Simulation summary

Measurements on AgAl (R-3m) find a volume of 17.18 Å³/atom (diffraction). When tetragonal AgAl (space group P4/nmm) ((2+2) SL) is calculated with PET-OMAD-S (machine-learned potential), the volume is 16.2 Å³/atom.

When Sc4AlInN6 (space group Pmmm) (1 + 1 superlattice) is calculated with DFT-PBE, the volume is 11.3 Å³/atom.

When orthorhombic CsHfLaO$_{6}$Zr (space group Amm2) ((2+2) SL) is calculated with DFT-PBE, the volume is 14.8 Å³/atom.

When In4Sb3P (space group P-43m) is calculated with PET-OMAD-S (machine-learned potential), the volume is 32.1 Å³/atom.